crystal & symmetry & system & lab value & method & remark & result \\
\hline
Pt2Se3Te & P3m1 & +2% uniaxial strain along [1-100] & - & optB88-vdW & - & density of states within about 0.2 eV of the Fermi level 0.304 states/eV per atom; energy relative to the unstrained cell 3.040 meV/atom; uniaxial stress, positive in tension 2.095 GPa \\
hexagonal SrPdCd & #187 & - & - & HSE06 hybrid DFT & - & density of states within about 0.2 eV of the Fermi level 0.358 states/eV per atom \\
K2AlInTe4 & I-42m & - & - & r2SCAN+D3(BJ)-ATM & - & lowest optical phonon at the zone centre (negative if imaginary) 58.32 cm⁻¹; mean electronic relative permittivity 6.194; long-wavelength refractive index (mean over directions) 2.489 \\
monoclinic Au5BiF8 & #12 & - & - & SOGGA11 & doubtful: it includes the strain energy of another functional's geometry & energy of formation -0.65 eV/atom \\
orthorhombic SrGaAlTe2S2 & #30 & - & - & r2SCANh & - & calculated band gap 2.88 eV \\
Pb3Se4 & C2/m & - & - & DFT (PBEsol) & without LO-TO splitting & top optical phonon 149 cm-1 \\
triclinic MnPdO4 & #2 & - & - & HSE06 hybrid DFT & - & net moment 0.00 μB/atom \\
Ge-III & - & +3% (001) biaxial strain, out-of-plane dimension fixed & - & GFN1-xTB (tight binding) & - & energy relative to the unstrained cell 19.34 meV/atom; mean in-plane stress, positive in tension 4.238 GPa \\
CuAu-ordered AgInS2 & - & - & - & DFT (PBEsol) & without LO-TO splitting & top optical phonon 289 cm-1 \\
monoclinic Si4Ge3Sn & #8 & - & - & MACE-MPA-0 (machine-learned potential) & - & volume 23.9 Å³/atom \\
hexagonal In2O3 & #194 & pressure: 6 GPa & In2O3 (R-3c) at ambient pressure: volume 12.61 Å³/atom (diffraction) & DFT-LDA & - & volume 12.6 Å³/atom \\
tetragonal Li2LaGaO4 & #121 & - & - & HSEsol & - & volume 11.2 Å³/atom \\
Ag2Sn & Cmcm & - & - & DFT (PBEsol) & doubtful: it relaxed to a cell whose proportions differ from the given one's by over 8% & phonon-limited resistivity at 300 K 17.9 μΩ cm \\
tetragonal HfIrCu2 & #123 & same cell size and shape as HfIrRh2 & - & r2SCAN meta-GGA & - & resistivity times mean free path, ρλ (in the basal plane) 8.050 10⁻¹⁶ Ω m²; resistivity times mean free path, ρλ (along c) 23.56 10⁻¹⁶ Ω m² \\
tetragonal BaZnAl3 & #107 & - & - & PET-OMat-S (machine-learned potential) & - & bulk modulus 47 GPa \\
HfMoS3Te & P3m1 & at 1 GPa & - & r2SCAN+D3(BJ) & - & volume 20.8 Å³/atom \\